Calculated properties

Ta3Au (#65) was studied in vdW-DF-cx, where its volume equals 17.4 Å³ per atom. Experimentally, Ta3Au (Pm-3n) has a volume of 17.78 Å³/atom (diffraction).
SrPbLaTaO6 (#8) was studied in SevenNet-0 (machine-learned potential) (remark: without LO-TO splitting), where its highest Γ-point phonon frequency equals 724 cm^-1.
Within hybrid DFT (HSE06), NiAg3 (#123) is found to have a compression modulus of 105 GPa.
Within PET-OMAD-S (machine-learned potential), Ga3AlPAs3 (#25) (+3% equibiaxial strain in (001), other strain components zero) is found to have an elastic strain energy of 17.80 meV atom⁻¹ and an average in-plane stress (tensile positive) of 4.034 GPa.